triclinic Na8Ba4Mg3Zn(PO4)8 (space group P-1) / r2SCAN / shear modulus 49 GPa / Young's modulus 123 GPa
Zr3ReN6 (space group Cmc21) / r2SCAN / shear modulus 80 GPa / Young's modulus 209 GPa
β-ZnP2 (space group P21/c) / r2SCAN / shear modulus 47 GPa / Young's modulus 117 GPa; vs expt.: ZnP2 (P43212): shear modulus 39.3 GPa (by ultrasound, on a single crystal)
triclinic KNbO3 (space group P-1) / r2SCAN / shear modulus 23 GPa / Young's modulus 60 GPa
cubic MnAs (space group Fm-3m) / r2SCAN / shear modulus 43 GPa
monoclinic GeSb6Te (space group Pm) / r²SCAN+rVV10 / shear modulus 21 GPa / Young's modulus 54 GPa
rhombohedral HfMoSi2N5 (space group R3m) / r2SCAN / shear modulus 87 GPa / Young's modulus 206 GPa
perovskite NdScO3 / r2SCAN / shear modulus 88 GPa / Young's modulus 227 GPa